Calculated properties

## Hf3BN (space group P21/m)
r²SCAN results
magnetization M: 0.00 μ_B/atom

## NiO (space group P63/mmc), transition: Néel
PBE force theorem, mean field results
mean-field Néel temperature from the magnetic force theorem: 795 K

## Be2As2O7 (space group Cmmm)
HSE06 results
theoretical band gap Eg: 3.38 eV

## cubic Na3PSe4
r²SCAN results
ρ_calc: 3.54 g cm⁻³
formation energy with respect to competing phases: -21 meV per atom
crystal binding energy relative to isolated atoms: 3.00 eV per atom

## Zr2NiAl3 (space group P63/mmc), compare: mixture
RPBE results
volume V from the Hammer–Hansen–Nørskov functional (RPBE): 17.03 A^3/atom
RPBE formation energy: -0.580 eV per atom
maximum local magnetic moment (RPBE): 0.00 μ_B

## La2RhIrGe2 (space group P-4m2)
r²SCAN results
magnetization M: 0.00 μ_B/atom

## Cs2HgZnF6 (space group Fm-3m)
r2SCAN+rVV10 results
ρ_calc: 6.47 g cm⁻³
formation energy with respect to competing phases: -4 meV per atom
crystal binding energy relative to isolated atoms: 3.49 eV per atom

## YFeSi2 (space group Cmcm), non-spin-polarized
r²SCAN results
incompressibility: 129 GPa

## MgCr2O4 (space group Fd-3m), double counting: following, kelvin: 600
PBEsol+DMFT at 600 K, paramagnetic results
Eg (DMFT, paramagnetic): 3.0 eV
largest long-lived local moment along one axis in paramagnetic DMFT: 2.9 μ_B
maximum DMFT instantaneous local moment √⟨m_z²⟩: 3.05 μ_B
expt.: MgCr2O4 (Fd-3m): band gap = 2.98 eV (nanostructure)

## NaTl2VSe4 (space group I-4)
HSE06 results
theoretical band gap Eg: 1.99 eV

## GdBiTe3 (space group R3m)
r²SCAN results
theoretical band gap Eg: 1.36 eV

## ZrOS (space group P213)
PBE results
theoretical minimum direct band gap: 3.08 eV

## BaTi2N2Se2 (space group Immm)
r²SCAN results
ρ_calc: 5.36 g cm⁻³
crystal binding energy relative to isolated atoms: 5.45 eV per atom

## wadeite-type K2Si4O9
G0W0@r2SCAN, before the exciton results
theoretical G₀W₀ quasiparticle gap (excitonic effects neglected): 8.26 eV

## TlAuI2 (space group C2/m)
HSE06 results
theoretical band gap Eg: 3.06 eV

## LuNi (space group Cmcm), (010) surface, non-spin-polarized
r²SCAN results
surface energy γ: 1.13 J/m^2